{"compound": "NbN", "space_group": "Fm-3m", "method": "GGA-PBEsol", "mean atomic volume [Å^3/atom]": 10.5, "lab value": "volume 10.47 Å³/atom (diffraction)"}
{"compound": "Mo3Ti3Si5", "space_group": "Cm, No. 8", "system": "under 3 GPa", "method": "PET-OMat-S (machine-learned potential)", "remark": "doubtful: the cells may differ in a second way, such as a distortion that only some of them made, so their differences needn't come from the stated change", "mean atomic volume [Å^3/atom]": 15.5}
{"compound": "Al6Se5S", "space_group": "Cm", "method": "PET-OMat-S+D3(BJ) (machine-learned potential)", "mean atomic volume [Å^3/atom]": 24.0}
{"compound": "In4Ga4P5As3", "space_group": "Cm", "method": "SevenNet-l3i5 (machine-learned potential)", "mean atomic volume [Å^3/atom]": 24.7}
{"compound": "VCd2AsO7", "space_group": "C2/m, No. 12", "method": "LDA", "mean atomic volume [Å^3/atom]": 13.5}
{"compound": "Zn4RbAs3", "space_group": "P4/mmm, No. 123", "method": "optB88-vdW", "mean atomic volume [Å^3/atom]": 23.2, "lab value": "volume 22.52 Å³/atom (200 K, diffraction)"}
{"compound": "Ti", "space_group": "P6/mmm", "method": "PET-OMAD-S (machine-learned potential)", "mean atomic volume [Å^3/atom]": 16.5, "lab value": "Ti (P63/mmc): volume 17.64 Å³/atom (diffraction)"}
{"compound": "HfCaO2F2", "space_group": "R3m, No. 160", "system": "-2.4% [11-20] uniaxial strain", "method": "GGA-PBE", "remark": "doubtful: the cell may not be fully relaxed", "mean atomic volume [Å^3/atom]": 12.4}
{"compound": "NiCu8Al3", "space_group": "I-4m2", "method": "GGA-PBE", "mean atomic volume [Å^3/atom]": 12.5}
{"compound": "Cr4MgO8", "space_group": "F-43m, No. 216", "method": "GGA-PBE", "mean atomic volume [Å^3/atom]": 11.1}
{"compound": "SnTi2O6", "space_group": "C222, No. 21", "method": "MACE-MPA-0 (machine-learned potential)", "mean atomic volume [Å^3/atom]": 21.4}
{"compound": "NaLiO", "space_group": "P4/nmm, No. 129", "system": "biaxial ε_∥ = -2.4%, (001) plane", "method": "WC", "mean atomic volume [Å^3/atom]": 10.0}
{"compound": "Ni8PtMn3", "space_group": "P4/mmm, No. 123", "method": "PET-OMat-S (machine-learned potential)", "mean atomic volume [Å^3/atom]": 11.7}
{"compound": "Bi2NiCoEu", "space_group": "P4/nmm, No. 129", "method": "PBE+U", "mean atomic volume [Å^3/atom]": 22.5}
{"compound": "Ni2PdPtGe4", "space_group": "Pm, No. 6", "system": "biaxial ε_∥ = -1%, (001) plane", "method": "PET-OMat-S (machine-learned potential)", "mean atomic volume [Å^3/atom]": 15.2}
{"compound": "Ni9Fe2Mn", "space_group": "P-3m1, No. 164", "system": "biaxial ε_∥ = +1.5%, (0001) plane", "method": "MEAM (force field)", "mean atomic volume [Å^3/atom]": 11.5}
{"compound": "wurtzite GaSb", "space_group": "P63mc, No. 186", "system": "+2.4% [11-20] uniaxial strain", "method": "PBE+D3", "mean atomic volume [Å^3/atom]": 30.0}
{"compound": "Ru2WTi", "space_group": "P4/mmm, No. 123", "system": "biaxial ε_∥ = -4.5%, (001) plane", "method": "GGA-PBE", "mean atomic volume [Å^3/atom]": 14.3}
{"compound": "HgCdS2", "space_group": "R3m, No. 160", "system": "biaxial ε_∥ = +2.4%, (0001) plane", "method": "PET-OMAD-S (machine-learned potential)", "mean atomic volume [Å^3/atom]": 25.7}
{"compound": "Pb5Ge2Si5", "space_group": "P3m1, No. 156", "method": "LDA", "mean atomic volume [Å^3/atom]": 26.0}
{"compound": "SnHf3O8", "space_group": "P-43m, No. 215", "system": "under 10 GPa", "method": "LDA", "mean atomic volume [Å^3/atom]": 10.3}
{"compound": "Al3In2SbAs4", "space_group": "Cm, No. 8", "method": "PBE+D3(BJ)", "mean atomic volume [Å^3/atom]": 26.1}
{"compound": "monoclinic BiBaO3", "space_group": "C2/m, No. 12", "method": "SevenNet-l3i5 (machine-learned potential)", "mean atomic volume [Å^3/atom]": 17.2, "lab value": "volume 16.51 Å³/atom (diffraction)"}
{"compound": "TiO2", "space_group": "P6222", "method": "revPBE", "mean atomic volume [Å^3/atom]": 20.3, "lab value": "TiO2 (P42/mnm): volume 10.41 Å³/atom (diffraction)"}